Calculated properties

| crystal | symmetry | functional | remark | volume [Å³ per atom] | lab value |
|---|---|---|---|---|---|
| FeSi-type PtAl | - | HSE06 | - | 14.5 | - |
| monoclinic cadmium metasilicate | - | optB88-vdW | - | 12.9 | volume = 12.62 Å³/atom (293 K, diffraction) |
| Tl2Hg3Te4 | C2/c | B3LYP | it relaxed far from the starting structure | 45.0 | volume = 31.42 Å³/atom (293 K, diffraction) |
| Si2ON2 (disilicon dinitride oxide) | Cmc2_1 | AM05 | - | 12.0 | volume = 11.81 Å³/atom (diffraction) |
| half-Heusler TiPtSn | F-43m | optB86b-vdW | - | 19.8 | volume = 19.48 Å³/atom (diffraction) |
| orthorhombic silicon phosphide | - | r2SCAN+D3 | - | 20.5 | volume = 20.64 Å³/atom (293 K, diffraction) |
| Gd2O3 (gadolinium oxide) | Ia-3 | RPBE | - | 16.4 | volume = 15.70 Å³/atom (diffraction) |
| C15 LaRh2 | Fd-3m | PBE+D3 | - | 18.3 | volume = 18.49 Å³/atom (diffraction) |
| KInSe2 | C2/c | r2SCAN | - | 32.2 | volume = 31.17 Å³/atom (diffraction) |
| TmAu3 | Pmmn | LDA | - | 18.0 | volume = 18.83 Å³/atom (diffraction) |
| B1 lanthanum monotelluride | - | revPBE+D3 | - | 32.4 | volume = 33.22 Å³/atom (diffraction) |
| Ba2HgS5 | Pnma | r2SCAN | - | 28.4 | volume = 27.67 Å³/atom (293 K, diffraction) |
| CoB (cobalt monoboride) | Pnma | vdW-DF3-opt2 | - | 7.7 | volume = 7.86 Å³/atom (diffraction) |
| PtHg2 | P4/mmm | PBE+D3 | - | 22.2 | volume = 21.33 Å³/atom (diffraction) |
| PtSe2 | P-3m1 | vdW-DF-cx | - | 20.0 | volume = 20.18 Å³/atom (diffraction) |
| CsCl-type TiRu | - | RPBE | - | 14.9 | volume = 14.42 Å³/atom (diffraction) |